First-principles data

Experiment gives HgWO4 (C2/c) a volume of 13.47 Å³/atom (295 K, diffraction). r2SCAN+rVV10 gives mercury(II) tungstate [C2/c, monoclinic] a V/N of 13.3 Å³/atom. DFT (r2SCAN) predicts that LaCoAl [C2/m, monoclinic] has a V/N of 20.1 Å³/atom. hybrid DFT (HSE06) predicts that AlO(OH) [Pmn21] has a calculated direct band gap of 7.90 eV. r2SCAN, at 0 K, by one route predicts that SrCa3Hf4O12 [Pm] has a spontaneous polarization Ps of 2.1 μC cm⁻². r2SCAN+U gives V₂MoO₇ [P2₁3, cubic] a B0 of 55 GPa. r2SCAN+U predicts that Bi24Cu7FeO48 [C2] (remark: the magnetic order is undecided) has a site magnetic moment (max.) of 2.58 μB, a saturation magnetization of 0.03 T and a min(E_non-FM) − EFM of 0.0 meV per magnetic atom. r2SCAN+U gives Rb₂NiTeO₆ [P3̄m1, trigonal] a volumetric mass density of 4.56 g/cc and a decomposition energy (negative if stable) of 44 meV/atom. hybrid DFT (HSE06) predicts that Li₃AlHfO₅ [Cm, monoclinic] has a calculated direct band gap of 7.05 eV. DFT (r2SCAN) gives Ac₂TiO₅ [Pna2₁, orthorhombic] a magnetic moment of 0.00 Bohr magnetons per atom. DFT (r2SCAN) gives SrYSc₄Ga₂Si₂S₂ [Cmcm, orthorhombic] a volumetric mass density of 4.01 g/cc, a decomposition energy (negative if stable) of 109 meV/atom, an atomisation energy per atom of 4.79 eV/atom and an electronic DOS g(EF) of 0.48 per eV per atom. When BaCN2 (phase not stated) is measured, the formation enthalpy is -63.8 kcal/mol, or -0.692 eV/atom (298 K). r2SCAN+rVV10 gives barium cyanamide [I4/mcm, tetragonal] a ΔHf of -0.99 eV/atom. r2SCAN+D4 gives a GeSiSe₃(001) slab [C2/m, monoclinic] a surface energy σ of 0.12 J/m^2. hybrid DFT (HSE06) predicts that Y₃ScO₆ [R3, rhombohedral] has a calculated direct band gap of 6.26 eV. DFT (r2SCAN) gives the (112) surface of CsBaCaH3S [I4mm] a surface energy σ of 0.42 J/m^2. DFT (r2SCAN) predicts that Li₂Ta₇Se₁₂ [P3̄1m, trigonal] has a ΔHf of -1.00 eV/atom. DFT (r2SCAN) gives Ti₂O₂N [R3̄m, rhombohedral] a calculated energy gap of 0.00 eV.